Computed values

ThCrF₆ (P2/c) / r2SCAN+rVV10 / ρ: 5.65 g/cm^3 / E_compound − E_competing phases: 55 meV per atom / cohesion energy: 5.70 eV/atom
Au₂LuLi₃Ge₂ (P4̄m2) / DFT (r2SCAN) / formation energy per atom: -0.56 eV/atom
Th₂S₃ (thorium sesquisulfide) (Pnma) / DFT (r2SCAN) (remark: the magnetic order is undecided) / maximum local moment m_max: 0.06 μ_B / J_s: 0.03 T / absolute value of the spin polarization at E_F: 22 % / energetic preference for ferromagnetism over the lowest-lying alternative ordering: 2 meV per magnetic atom
Li₃BO₃ (lithium orthoborate) (Pnma) / a learned potential, on a structure that the potential relaxed and DFT didn't / MLIP-relaxed volume (no DFT relaxation): 9.17 A^3/atom / MLIP formation energy (MLIP-relaxed structure, no DFT relaxation): -2.504 eV/atom / energy relative to competing phases from a machine-learning potential, on a geometry optimized with the potential but not with DFT: 35 meV per atom; vs expt.: Li3BO3 (P21/c): volume = 8.74 Å³/atom (diffraction)
CoFeAs (Pnma) / DFT-PBE / magnetic moment per atom: 0.71 μB per atom
LaBaKI₆ (P312) / DFT (r2SCAN) / magnetic moment per atom: 0.00 μB per atom
VAgF₇ (Imma) / r2SCAN+U / energetic preference for ferromagnetism over the lowest-lying alternative ordering: -73 meV per magnetic atom
HfRa₂O₄ (I4/mmm) / DFT (r2SCAN) / magnetic moment per atom: 0.00 μB per atom
CrVO4 (I41md) / r2SCAN+U / maximum local moment m_max: 2.30 μ_B / J_s: 0.60 T / energetic preference for ferromagnetism over the lowest-lying alternative ordering: 19.4 meV per magnetic atom; vs expt.: CrVO4 (CrVO4 type, Cmcm): ordered moment = 2.1 μB (for Cr, neutron diffraction)
VPtCl₆ (R3̄) / r2SCAN+U / ρ: 4.47 g/cm^3 / E_compound − E_competing phases: 102 meV per atom
RbFeO₂ (rubidium ferrite) (I4̄2d) / hybrid DFT (HSE06) / calculated minimum vertical gap between the valence and conduction bands: 4.80 eV / ρ: 4.21 g/cm^3
InPb₂SbO₆ (R3) / an optimally tuned hybrid (PBE-based) / tuned percentage of short-range HF exchange: 20.3 % / mean-square spread of the Wannier orbital chosen for optimal tuning: 1.28 Å²
Os₂Zr₂Ba₃O₁₂ (Pn3̄m) / hybrid DFT (HSE06) / calculated band gap E_g: 1.36 eV
Rh₃KTe₃ (Immm) / r2SCAN+rVV10 / atomic volume: 25.6 A^3/atom
PdNiO₂ (R3̄m) / DFT (r2SCAN) / atomic volume: 10.7 A^3/atom
ScAgGe (P-62m) / DFT (r2SCAN) / atomic volume: 18.4 A^3/atom